Computed values

orthorhombic Na3LiV2O7 (C2221) by r²SCAN -> largest spin moment on one atom 0.000 μB
orthorhombic CsAg3Co4F12 (Amm2) by r²SCAN -> largest spin moment on one atom 2.740 μB
Zr2CoSn4 (Cmcm) by PBE -> largest spin moment on one atom 0.720 μB
orthorhombic Eu2SnP2 (Ibam) by PBE+U -> largest spin moment on one atom 6.720 μB
monoclinic CdMnTe2 (Cm), +0.75% biaxial strain parallel to (001) by PBE -> largest spin moment on one atom 4.670 μB, energy relative to the unstrained cell 0.822 meV/atom, mean in-plane stress, positive in tension 0.511 GPa
trigonal TaVSn2S6TeSe (P3m1), +2.4% biaxial strain parallel to (0001) by HSEsol -> largest spin moment on one atom 1.661 μB
monoclinic Cu3CrF7 (C2/c) by r²SCAN -> largest spin moment on one atom 2.860 μB
orthorhombic Na4Li2VO5 (Cmcm) by r²SCAN -> largest spin moment on one atom 0.980 μB
Li2NiMn3O8 (R-3m) by PBE (remark: not the ground state) -> largest spin moment on one atom 2.445 μB; vs measured: LiNi0.5Mn1.5O4 (cation-ordered cubic spinel, P4332): ordered moment = 2.8 μB (for Mn, 5 K, neutron powder diffraction)
tetragonal Na2Mn2AsSb (P4mm), uniaxially strained by +2.4% along [110] by PBE -> largest spin moment on one atom 3.415 μB
trigonal Ni3Al (P-3m1) by PBE -> largest spin moment on one atom 0.380 μB; vs measured: Ni3Al (cubic Cu3Au type (L1_2), Pm-3m): ordered moment = 0.075 μB (for Ni, magnetisation)
Ca2CuVF10 (P-1) by r²SCAN -> largest spin moment on one atom 0.970 μB